DFT results

When sulfur-site chlorine (Cl_{S}) in In2SeS2 (space group I41/amd, tetragonal) is calculated with the study of a defect (r2SCAN, against HSE06's band edges), the defect formation energy for a midgap Fermi level, minimized over the allowed atomic chemical potentials is -0.11 eV.

We ran HSE06+D3 on PdSiO3 (space group Pmma, orthorhombic) and found that its computed min. direct gap is 3.50 eV, its computed band gap including spin-orbit coupling is 3.13 eV, its mass per unit volume is 5.12 g/cc and its signed distance to the hull of all other phases (positive above) is 154 meV atom⁻¹.

We ran r2SCAN on B7AsP6 (space group P3m1, trigonal) and found that its average volume per atom is 12.0 Å^3/atom.

We ran PBEsol ΔSCF, scaled to measurement on LaGdSiO5 (space group P21/c, monoclinic) and found that its Ce³⁺ 4f→5d_1 excitation energy is 3.64 eV and its Ce³⁺ 5d → 4f emission band position is 3.09 eV.